CdZnS2 (space group R3m), (11-20) surface, 8.0 Å film; PBEsol+D3(BJ) (remark: doubtful: it includes the strain energy of another functional's geometry); surface energy 0.6 J/m²
InAlO₃ (space group R32, No. 155), nitrogen substitutional on oxygen (next to 2 Al and 2 In), 1 out of 24; r²SCAN; calculated widest gap near the Fermi level 1.388 eV; calculated gap between filled and empty levels 1.388 eV
half-Heusler NiMnSb (space group F-43m), (110) surface, 6.3 Å film; GGA-PBE; surface energy 1.2 J/m²
β-GaS; PBE+D3(BJ); lattice constant a 3.587 Å; lattice constant c 15.42 Å; density 3.936 g/cm³; mean distance to the nearest neighbour 2.340 Å; mean spacing of the layers 7.709 Å; vs measured: a = 3.587, c = 15.504 Å (2H hexagonal (beta), X-ray diffraction), density 3.86 g/cm³ (298 K)